DFT results

Ba₂SrTi₃O₉ (space group Cmmm) | DFT (PBEsol) | mean electron mass 0.56 electron masses
TaMo₂WAs₆ (space group Cm), under uniaxial strain of +3% in the [010] direction, other dimensions fixed | DFT (PBEsol) | density of states within about 0.2 eV of the Fermi level 0.431 states/eV per atom | energy relative to the unstrained cell 8.645 meV/atom | uniaxial stress, positive in tension 5.557 GPa
WMoS₄, nanosheet | HSE06 hybrid DFT | calculated band gap 2.2 eV
Hf₅SiN₈ (space group I4̄) | DFT-LDA (remark: doubtful) | mean electron mass 1.35 electron masses
TiCo6Ge4Si2 (space group P-6m2) | PET-OMat-S (machine-learned potential) (remark: without LO-TO splitting) | top optical phonon 435 cm⁻¹
H3AlO3 (space group P212121) | DFT (PBE) | lattice constant a 5.127 Å | lattice constant b 5.165 Å | lattice constant c 7.305 Å | density 2.678 g/cm³ | mean distance to the nearest neighbour 1.134 Å [experiment: a = 5.063 Å (neutron diffraction, on the paper's own axes); H3AlO3 (gibbsite, P21/c): density = 2.34 g/cm³]
tetragonal LaOCl (space group P4/nmm), +1.5% isotropic strain within the (001) plane | DFT (PBE) | strain normal to the (001) plane -1.799 %
Co₂SiGe (space group Pmc2₁), +0.8% strain applied along the [100] axis | DFT (PBE) | volume 12 Å³ per atom